* K₅NaP₂ in P6̄m2, no. 187: r²SCAN+rVV10 net spin moment 0.0 μ_B/atom
* LaNd₂Ta₃O₁₂ in Cmc2₁, no. 36: DFT-r2SCAN atomic volume 13 Å^3/atom
* LaNi₂P₄ in I4/mmm, no. 139: DFT-r2SCAN D_calc 5.42 g/cm3, E_compound − E_competing phases 45 meV atom⁻¹, cohesive energy 4.65 eV atom⁻¹, DOS(EF) 0.24 per eV per atom
* SrCr₂O₄ in Fd3̄m, no. 227: DFT-r2SCAN D_calc 4.86 g/cm3, cohesive energy 5.41 eV atom⁻¹
* RbKO in F4̄3m, no. 216: diffusion Monte Carlo on cohesion (with LDA's fixed nodes) DMC cohesive energy 2.61 eV atom⁻¹
* HfNi₂ZnSb₂ in R3m, no. 160: DFT-HSE06 Heyd–Scuseria–Ernzerhof (HSE06) energy gap Eg 0.00 eV
* Ba₂YRuO₆ in Fm3̄m, no. 225, transition: Néel: r²SCAN fit to orders Weiss constant from a fit to ordered spin states -289 K [measured: Curie-Weiss temperature -571 K]
* NdCrO₄ in I4₁/amd, no. 141: DFT-PBE (remark: 4f levels left out) theoretical VBM–CBM gap 0.0 eV
* YBeScO₄ in Pnma, no. 62, compare: mixture: DFT-PBEsol GGA-PBEsol atomic volume 11.49 Å^3/atom, formation energy calculated with the PBEsol functional -3.389 eV atom⁻¹
* Mg₃CuAu₂In₃ in P6̄2m, no. 189: DFT-r2SCAN D_calc 8.41 g/cm3, cohesive energy 2.91 eV atom⁻¹, DOS(EF) 0.29 per eV per atom
* TlCuFe₂S₄ in Fmm2, no. 42: HSE06+D3 largest atomic magnetic moment 3.63 μB, saturation magnetisation μ_0M_s 0.00 T, energetic preference for ferromagnetism over the lowest-lying alternative ordering -326 meV per magnetic atom
* Li3MnH6 in R-3: DFT-r2SCAN largest atomic magnetic moment 1.56 μB, saturation magnetisation μ_0M_s 0.00 T, energetic preference for ferromagnetism over the lowest-lying alternative ordering -3 meV per magnetic atom
* Na₂PdH₃ in Immm, no. 71, spin-restricted: DFT-HSE06 atomic volume 12 Å^3/atom
* HoAgSe₂ in I4̄2d, no. 122: DFT-HSE06 (remark: 4f levels left out) theoretical Eg (direct) 3.19 eV
* LuCoB₄ in Cmmm, no. 65: DFT (LDA) 58.4 nm reflectivity calculated with time-dependent DFT 23.5 %, 30.4 nm reflectivity calculated with time-dependent DFT 2.69 %, attenuation length at a wavelength of 58.4 nm from time-dependent DFT 8.7 nm, attenuation length at a wavelength of 30.4 nm from time-dependent DFT 11.4 nm
* TlNbO4 in C2/c: DFT-r2SCAN atomic volume 12 Å^3/atom
* YMnSnO in P2₁/m, no. 11: DFT-r2SCAN D_calc 5.85 g/cm3, E_compound − E_competing phases 84 meV atom⁻¹, cohesive energy 5.07 eV atom⁻¹, DOS(EF) 0.14 per eV per atom
* Li₃NiSbO₅ in P1̄, no. 2: r²SCAN+U (remark: the magnetic order is undecided) net spin moment 0.0 μ_B/atom
* CsYbBr₃ in Pm3̄m, no. 221: DFT-HSE06 theoretical VBM–CBM gap 3.0 eV
* MnThI₆ in R3, no. 146: r²SCAN+U D_calc 4.90 g/cm3, E_compound − E_competing phases 2 meV atom⁻¹
* Li6RhBr8 in I4/mmm: r²SCAN+rVV10 (remark: the magnetic order is undecided) largest atomic magnetic moment 0.75 μB, saturation magnetisation μ_0M_s 0.04 T, energetic preference for ferromagnetism over the lowest-lying alternative ordering 0.0 meV per magnetic atom
* CsCl-type RbBr: r²SCAN+rVV10 theoretical VBM–CBM gap 4.9 eV [measured: RbBr (rocksalt, Fm-3m): band gap 7.4 eV]
* NH3BH3 in Cmc21: r²SCAN+D4 D_calc 0.85 g/cm3, E_compound − E_competing phases 52 meV atom⁻¹ [measured: NH3BH3 (I4mm): density 0.74 g/cm³]
* Eu₂PF₂ in P3̄m1, no. 164: DFT-r2SCAN theoretical VBM–CBM gap 0.0 eV